DFT results

[PBEsol] PtCu3 intermetallic [P-6m2]: in-plane ρλ product = 6.897 10⁻¹⁶ Ω m², c-axis resistivity scaling figure of merit (ρ_0λ) = 11.04 10⁻¹⁶ Ω m²
[HSE06@PBE] rutile SnO2 [P42/mnm], -1.6% biaxial strain in the (001) plane: calculated band-gap energy = 2.87 eV; vs measured: unstrained SnO2 (P42/mnm): band gap = 3.6 eV (300 K, optical)
[HSE06@PBE] KYSe2 [R-3m]: calculated direct gap E_g,dir = 3.729 eV
[EAM (force field)] TaW3 intermetallic [Pm-3m]: V/N = 17.6 Å^3/atom
[PET-OMAD-S (machine-learned potential)] cubic Laves phase NaAu2: bulk modulus = 83 GPa
[LDA] yttrium indium nitride (YInN2) [P-4m2]: enthalpy of formation = -0.98 eV/atom
[PET-OMat-S (machine-learned potential)] B3 BeSe, at 12 GPa: V/N = 15.3 Å^3/atom
[PBEsol] Ag, +1.5% biaxial strain in the (001) plane: DOS near E_F (about ±0.2 eV) = 0.265 states/eV per atom, avg. Fermi velocity v_F = 14.09 10⁵ m/s, unscreened plasma energy averaged over polarisation directions = 9.176 eV, intraband plasma frequency ω_p (E ∥ ab) = 9.184 eV, free-carrier plasma energy in the c direction = 9.160 eV, ρ_0λ averaged over transport directions = 8.373 10⁻¹⁶ Ω m²; vs measured: unstrained Ag (Fm-3m): plasma energy = 8.81 eV, plasma energy = 9.2 eV (Drude plasma energy), plasma energy = 9.12 eV (Drude model)